DFT results

| Crystal | Space group | Case | Method | Remark | Result | expt. |
|---|---|---|---|---|---|---|
| GaP (110) | - | 7.8 Å thick film | PBE | - | ionization energy 5.37 eV | ionisation energy 5.95 eV ((110) face) |
| SnPtS2Se2 | P3m1, No. 156 | Nb on the Sn site (Nb_{Sn}), 1/4 substitution | r2SCAN | doubtful: the moment doesn't fit the electron count, so bands are partly filled on this k-mesh | net spin moment of the cell 0.556 μB; largest spin moment on one atom 0.282 μB | - |
| NiSnAs2 (11-20) | R3m, No. 160 | 8.0 Å thick film | PBE | - | density of states within about 0.2 eV of the Fermi level 0.552 states/eV per atom | - |
| ordered Al0.5Ga0.5N | P3m1, No. 156 | neutral N-on-Al antisite defect (N_{Al}), 36-atom supercell | LDA | - | calculated widest gap near the Fermi level 0.986 eV; calculated gap between filled and empty levels 0.986 eV | - |
| TaAs | I41md | (100) surface, 8.6 Å film | SCAN | doubtful: it includes the strain energy of another functional's geometry | surface energy 2.46 J/m² | - |
| fluorite CdF2 | Fm-3m | (111) surface, 19.0 Å film | PBE | - | mean distance to the nearest neighbour 2.379 Å; distance between the film's outermost nuclei 17.51 Å; shortest distance between two atoms 2.378 Å | - |
| Mn3Sn | - | slab model of the (0001) surface, about 8 Å thick, with nickel in place of the outermost manganese | PBE+D2 | - | density of states within about 0.2 eV of the Fermi level 0.756 states/eV per atom; spin polarisation near the Fermi level -12.73 %; largest spin moment on one atom 2.577 μB | - |
| fluorite-type CoSi2 | Fm-3m, No. 225 | - | SevenNet-0 (machine-learned potential) | - | volume 12.9 Å³ per atom | volume 12.87 Å³/atom (diffraction) |